Computed values

With r2SCAN, we obtain for TaNi3Al2 (Cmmm) a volume of 12.7 Å³/atom.
With HSE06, we obtain for MgHfN2 (I41/amd) a calculated band gap of 1.80 eV.
With an optimally tuned hybrid, we obtain for aluminum oxyhydroxide (Pmn21) a calculated band gap of 9.63 eV.
Calculations on LiSi2BO6 (C2) with r2SCAN yield an electronic permittivity by r2SCAN of 2.51.
Experimentally, TlGaTe2 (I4/mcm) has a volume of 30.48 Å³/atom (diffraction). With HSEsol, we obtain for thallium gallium telluride (I4/mcm) a volume of 29.9 Å³/atom.
With r²SCAN+rVV10, we obtain for K3BCl6 (C2/m) a density of 1.96 g/cm³, an energy above competing phases of 47 meV/atom and a cohesive energy of 3.51 eV/atom.
Calculations on YScPt2 (P4/mmm) with r2SCAN yield a volume of 19.4 Å³/atom.
With r²SCAN+U+rVV10, we obtain for K2NiPdCl6 (Fm-3m) a largest atomic moment of 1.50 μB and a magnetisation of 0.00 T.
Calculations on Li3Sc3Pt2Sn3 (Imm2) with r2SCAN yield a density of 7.54 g/cm³, a cohesive energy of 4.24 eV/atom and a states at Fermi level of 0.202 per eV per atom.
As measured, SrF2 (Fm-3m) has an electronic permittivity of 2.07 (on a single crystal). With r2SCAN, we obtain for orthorhombic strontium fluoride an electronic permittivity by r2SCAN of 2.32.
Measurements on CdSiAs2 (I-42d) find a band gap of 1.6 eV and a density of 5.117 g/cm³ (chalcopyrite, X-ray). With HSEsol, we obtain for chalcopyrite cadmium silicon arsenide a calculated least direct gap of 1.54 eV and a density of 5.17 g/cm³.
With r2SCAN, we obtain for NaTi2O4 (Imma) a density of 3.85 g/cm³, an energy above competing phases of 87 meV/atom, a cohesive energy of 6.06 eV/atom and a states at Fermi level of 0.23 per eV per atom.
With a test of r²SCAN+U's magnetic order (no splitting calculated), we obtain for Sr2YFe3O8 (P4/mmm) a mean altermagnetic splitting in HSE06 of 0.000 eV.
Calculations on Cs2NiO2 (I4/mmm) with r2SCAN yield a volume of 26.3 Å³/atom.
Calculations on RbAlS2 (Fddd) with r²SCAN+rVV10 yield a volume of 27.6 Å³/atom.
With r2SCAN, we obtain for ScNiSi2 (Cmcm) a volume of 14.7 Å³/atom.
With HSE06, we obtain for Mg6Bi2PN (Fm-3m) a calculated least direct gap of 1.03 eV.
Calculations on Ti2Al5Si (P-4m2) with r2SCAN yield a formation energy of -0.44 eV/atom.
Calculations on NaBaPt4Ga2 (P-6m2) with r2SCAN yield a density of 10.09 g/cm³, a cohesive energy of 4.55 eV/atom and a states at Fermi level of 0.39 per eV per atom.
With r2SCAN, we obtain for TlICl4 (P-1) a density of 3.26 g/cm³, an energy above competing phases of 24 meV/atom and a cohesive energy of 2.05 eV/atom.
With HSE06, we obtain for Cu2MoO4 (C2/c) a calculated band gap of 1.89 eV.
Calculations on TiB4 (Immm) with PBE yield a formation energy of -0.24 eV/atom.
In experiments on GdBO3 (monoclinic pseudo-vaterite, C2/c), the bulk modulus is 170 GPa (nanostructure, 300 K, synchrotron powder XRD in diamond anvil cell). Calculations on gadolinium borate (Pnma) with r2SCAN yield a bulk modulus of 128 GPa.
Calculations on Ta8CoTe (P4/nmm) with r²SCAN+rVV10 yield a formation energy of 0.04 eV/atom.